Computed values

1. Mn5Si3O12 [Ia-3d]: rev-vdW-DF2 lattice parameter a 11.825 Å; vs experiment: a = 11.85 Å (diffraction)
2. lacunar spinel GaV4S8 [F-43m]: DFT (LDA) spin moment of vanadium 0.00 Bohr magnetons; vs experiment: GaV4S8 (rhombohedral lacunar spinel, R3m): ordered moment 0.22 μB (for V, 1.5 K, powder neutron diffraction)